Computed values

Q: What does PBE+D3(BJ) give for mitrofanovite Pt3Te4 (R-3m) (-0.8% biaxial strain in the (0001) plane)?
A: The volume is 22.9 Å³/atom.
As measured, unstrained Pt3Te4 (R-3m) has a volume of 23.21 Å³/atom (diffraction).

Q: What does GGA-PBEsol give for monoclinic InBP2 (C2/m)?
A: The volume is 16.7 Å³/atom.

Q: What does r2SCAN+rVV10 give for TmLi2In (Fm-3m)?
A: The volume is 20.2 Å³/atom.

Task: estimate the PET-OMat-S (machine-learned potential) result for monoclinic GeSb2S2Te2 (Cm) (at 0.5 GPa).
Answer: volume 29.9 Å³/atom

Task: estimate the rigid-ion Morse (force field) result for tetragonal Sr3ZrTi2O9 (P4/mmm) (-1.5% biaxial strain in the (001) plane).
Answer: volume 12.7 Å³/atom

Q: What does r²SCAN give for tetragonal PbSi7 (I-42m)?
A: The volume is 22.0 Å³/atom.

Q: What does GGA-PBE give for triclinic ordered Sn0.25Si0.25Ge0.5O2 (P-1)?
A: The volume is 10.0 Å³/atom.

Q: What does MACE-MPA-0 (machine-learned potential) give for NaAlH4 (P42/nmc)?
A: The volume is 13.0 Å³/atom.
In experiments on NaAlH4 (I41/a), the volume is 11.92 Å³/atom (diffraction).

Task: estimate the r²SCAN result for cubic SnSi2 (Fm-3m).
Answer: volume 23.1 Å³/atom

Q: What does GGA-PBEsol give for orthorhombic Pb3SnTi2O9 (Pmm2)?
A: The volume is 13.0 Å³/atom.

Q: What does GGA-PBE give for tetragonal SnSrTi2O6 (P4/mmm)?
A: The volume is 12.3 Å³/atom.

Task: estimate the GGA-PBE result for rhombohedral Fe2O3 (R-3c) (+1% uniaxial strain along [11-20]).
Answer: volume 8.8 Å³/atom
Measurements on unstrained Fe2O3 (R-3c) find a volume of 10.06 Å³/atom (diffraction).

Task: estimate the GGA-PBEsol result for tausonite (SrTiO3) (+2.25% uniaxial strain along [111]).
Answer: volume 12.0 Å³/atom
When unstrained SrTiO3 (Pm-3m) is measured, the volume is 11.91 Å³/atom (diffraction).

Task: estimate the PET-OMAD-S (machine-learned potential) result for rock salt InN (Fm-3m).
Answer: volume 12.6 Å³/atom
Experiment gives InN (P63mc) a volume of 15.39 Å³/atom (diffraction).

Q: What does GGA-PBEsol give for tetragonal WSbO4 (I41/a)?
A: The volume is 12.7 Å³/atom.

Task: estimate the GGA-PBEsol result for tetragonal ordered Ba0.5Ca0.5TiO3 (P4/mmm) (-0.5% uniaxial strain along [110]).
Answer: volume 11.9 Å³/atom

Q: What does PET-OMat-S (machine-learned potential) give for rhombohedral Cu2Al3 (R-3m)?
A: The volume is 14.2 Å³/atom.

Q: What does GGA-PBE give for GeSi2N4 (P21/m) (+1% uniaxial strain along [001])?
A: The volume is 11.3 Å³/atom.

Task: estimate the LDA result for tetragonal PbTiO3 (P4mm).
Answer: volume 12.1 Å³/atom
Experimentally, PbTiO3 (P4mm) has a volume of 12.67 Å³/atom (158 K, diffraction).

Q: What does PBE+U give for monoclinic GdPt4P6 (C2/c)?
A: The volume is 17.4 Å³/atom.

Q: What does PBE+D3(BJ) give for trigonal Sn3TeSe5 (P3m1)?
A: The volume is 26.4 Å³/atom.

Q: What does GGA-PBEsol give for wurtzite InP (P63mc) (-1.6% uniaxial strain along [1-100])?
A: The volume is 25.2 Å³/atom.
When unstrained InP (F-43m) is measured, the volume is 25.03 Å³/atom (diffraction).

Task: estimate the GGA-PBEsol result for tetragonal ordered In0.8Al0.2P0.2Sb0.8 (P4mm) (at 8 GPa).
Answer: volume 21.5 Å³/atom

Q: What does r²SCAN give for γ-Si3N4?
A: The volume is 8.3 Å³/atom.
Experimentally, Si3N4 (P63/m) has a volume of 10.39 Å³/atom (200 K, diffraction).